## Sc2GeTe [P63/mmc, No. 194]
PET-OMat-S (machine-learned potential) results
volume: 23.5 Å³ per atom

## AlGaTe5 [I-4]
DFT (r2SCAN) results
volume: 33.0 Å³ per atom

## Ga3In3N2P2As2 [P1, No. 1]
DFT (PBEsol) results
volume: 19.8 Å³ per atom

## PtNiGd2Cd2Ge4 [C222, No. 21]
DFT (PBEsol) results
volume: 18.6 Å³ per atom

## Ga2Al3As5 [Cm], at 2 GPa
DFT (PBEsol) results
volume: 22.2 Å³ per atom

## SnCdLi2Se4 [I-42m, No. 121]
DFT (PBEsol) results
volume: 25.5 Å³ per atom
measured: SnCdLi2Se4 (Pna21): volume 25.80 Å³/atom (293 K, diffraction)

## Ag2SiS3 [Cmc21, No. 36]
DFT (LDA) results
volume: 19.9 Å³ per atom

## Al4PdRu3 [Pmmm, No. 47]
DFT (PBEsol) results
volume: 13.3 Å³ per atom